DFT results

Calculations on CsVOBrCl3 [P1] ((100) plane strained biaxially by +2%) with DFT (PBEsol) yield a calculated band gap of 1.0 eV.

With hybrid DFT (HSE06), we obtain for Zn2SnS4 [I-42m] a calculated band gap of 2.9 eV.

Calculations on Ta5Rh [P4/mmm] ((001) plane strained biaxially by -1%) with DFT (r2SCAN) yield a lowest optical phonon at the zone centre (negative if imaginary) of 74.90 cm⁻¹.

Calculations on ordered Ta3ZnGa0.5Al1.5 [C2] with DFT (r2SCAN) yield a density of states within about 0.4 eV of the Fermi level of 0.372 states/eV per atom, a highest zone-centre vibration of the computed cell of 382.6 cm⁻¹ and an energy of mixing from Ta2ZnAl and Ta2GaAl in the Amm2 structure of -12.19 meV/atom.

Calculations on AlAu [P-3m1] (2/2 superlattice) with CHGNet 0.3.0 (machine-learned potential) yield a volume of 18 Å³/atom.

Calculations on ordered ZrS1.5Se0.5 [P3m1] with r2SCAN+D3(BJ) yield a volume of 23 Å³/atom.

Calculations on P-Ti3AlC ((001) plane strained biaxially by +1.2%) with DFT (PBEsol) yield a calculated band gap of 0.0 eV.

Calculations on germanium carbide (GeC) [Imm2] with DFT (LDA) yield a lowest optical phonon at the zone centre (negative if imaginary) of 174.5 cm⁻¹.

With DFT (PBEsol), we obtain for barium trisulfide (BaS3) [Aea2] a lowest optical phonon at the zone centre (negative if imaginary) of 46.58 cm⁻¹.

With DFT (LDA), we obtain for Al2Se5 [C2/m] a mean electron mass of 0.22 m_e.

Calculations on CuPdP [F-43m] with HSE12s yield a volume of 15 Å³/atom.

Calculations on K2LuInO4 [P2/m] with r2SCAN+D3(BJ) (remark: without LO-TO splitting) yield a top optical phonon of 526 cm-1.

Calculations on Na2ThP2 [P-3m1] (under uniaxial strain of +3% in the [0001] direction) with DFT (r2SCAN) yield a volume of 25 Å³/atom.

Calculations on ordered Cd0.25Hg0.25Zn0.5Te0.5Se0.5 [Cm] with DFT (PBEsol) yield a transverse speed of sound in a polycrystal of 1.709 km/s and an elastic Debye temperature of 187.8 K.

With DFT (PBEsol), we obtain for VGeAs [I4mm] a density of states within about 0.2 eV of the Fermi level of 0.566 states/eV per atom and a mean Fermi velocity of 3.529 10⁵ m/s.

Calculations on NaCu2PSe4 [I-42m] with HLE17 (remark: doubtful) yield a hole mass (harmonic mean over directions) of 1.112 m_e.

Calculations on GdHAt2 [P6_3/mmc] (at the lattice parameters of LuHAt2) with rVV10 yield a lowest optical phonon at the zone centre (negative if imaginary) of 14.80 cm⁻¹.

With r2SCAN+rVV10, we obtain for NaRuF6 [R-3] ((0001) plane strained biaxially by +1%) a net moment of 0.4 μB/atom.

With DFT (r2SCAN), we obtain for ordered Mg0.5Zn0.5O [R-3m] (sheared by +3.6% between the [0001] and [11-20] axes) a calculated smallest direct gap of 3.648 eV. In experiments on Mg0.5Zn0.5O (alloy, P63mc), the band gap is 4.5 eV (film).

With hybrid DFT (HSE06), we obtain for Ti6PdPt [Pm-3] a density of states within about 0.4 eV of the Fermi level of 0.846 states/eV per atom, a shear modulus (Hill average) of 50.66 GPa, a Young's modulus (Hill average) of 137.7 GPa, an energy of mixing from Ti3Pt and Ti3Pd in the Pm-3n structure of 1.954 meV/atom, a Poisson's ratio (Hill average) of 0.359 and a longitudinal speed of sound in a polycrystal of 5.464 km/s.

Calculations on Fr2HfF6 [P-3m1] with DFT (PBEsol) yield a static permittivity of 9.

With HSE06+BSE, we obtain for ScGaO3 [R32] a refractive index at 589 nm with excitons of 2.151.

Calculations on ordered TlAuSe1.5S0.5 [Amm2] (under uniaxial strain of -1.2% in the [010] direction) with DFT (r2SCAN) yield a longest distance from S to its first shell of neighbours of 2.395 Å and a mean transverse strain of 0.316 %.

With DFT (PBEsol), we obtain for Na2SrCdCl6 [Fm-3m] an energy of formation of -1.7 eV/atom.